Calculated properties

AgBS2 in I-42d by DFT (LDA) → calculated smallest direct gap 2.025 eV
rhombohedral Na2LiRhCl6 in R3, no. 146, +1.6% axial strain along [0001] at fixed cross-section by hybrid DFT (HSE06) → calculated smallest direct gap 3.736 eV
monoclinic BiBr3 in C2/m, no. 12 by vdW-DF2 → calculated smallest direct gap 2.471 eV
tetragonal Ag3PS4 in I-42m, no. 121 by hybrid DFT (HSE06) → calculated smallest direct gap 2.490 eV [experimental value: Ag3PS4 (Pmn21): band gap 2.43 eV (powder, diffuse reflectance)]
monoclinic Ag2HgSiSTe3 in Cm, no. 8 by B3LYP → calculated smallest direct gap 1.293 eV
CsAgLi2Sn2S4 in Cm by PBE0 → calculated smallest direct gap 3.297 eV
trigonal MgZn2F6 in P-31m, no. 162, under 8 GPa pressure by PBEsol+D3(BJ) → calculated smallest direct gap 4.983 eV
K2LiSb in F-43m by hybrid DFT (HSE06) → calculated smallest direct gap 1.659 eV, hole mass (harmonic mean over directions) 0.406 m_e
orthorhombic CaMgSeS in Amm2, no. 38, -3.6% axial strain along [010] at fixed cross-section by TASK → calculated smallest direct gap 4.171 eV
cubic ZrAuGa in F-43m, no. 216, +1.5% axial strain along [001] at fixed cross-section by DFT (r2SCAN) → calculated smallest direct gap 0.823 eV
LiZn2GaO4 in I-42m by DFT (r2SCAN) → calculated smallest direct gap 2.353 eV
rhombohedral Ga2Sc2AlN5 in R3m, no. 160, under 12 GPa pressure by hybrid DFT (HSE06) → calculated smallest direct gap 2.538 eV
orthorhombic GaAl2B2P5 in Imm2, no. 44 by hybrid DFT (HSE06) → calculated smallest direct gap 1.196 eV
Ti2SnGeO8 in Cmmm, on the lattice of Hf2SnGeO8 by GW (G₀W₀@r²SCAN) → calculated smallest direct gap 2.684 eV
monoclinic TaNSe in C2/m, no. 12 by DFT-PBEsol → calculated smallest direct gap 0.475 eV
B3N2P in I-4m2, +4.5% uniaxial strain along [100] by HSE06@PBE → calculated smallest direct gap 2.217 eV
tetragonal Sc6ZnGeN8 in P-42m, no. 111 by hybrid DFT (HSE06) → calculated smallest direct gap 3.111 eV
monoclinic LaAuSe2 in C2/m, no. 12, using the LaAuS2 cell parameters by GW (G₀W₀@r²SCAN) → calculated smallest direct gap 2.108 eV
orthorhombic YInSe2 in Amm2, no. 38 by MVS → calculated smallest direct gap 0.543 eV
trigonal Sb2O3 in P31c, no. 159 by Hartree-Fock → calculated smallest direct gap 9.946 eV [experimental value: Sb2O3 (orthorhombic, Pccn): optical gap 3.3 eV]
orthorhombic CaSnSeTe in Pmm2, no. 25, using the SrSnSeTe cell parameters by DFT-PBEsol → calculated smallest direct gap 0.512 eV
cubic Cs2NaAlCl6 in Fm-3m, no. 225 by HLE17 → calculated smallest direct gap 5.051 eV
monoclinic RhBr3 in C2/m, no. 12, under 4 GPa pressure by HSE06+D3 → calculated smallest direct gap 2.452 eV
monoclinic Sr2GeO4 in P21/m, no. 11, under 6 GPa pressure by hybrid DFT (HSE06) → calculated smallest direct gap 5.765 eV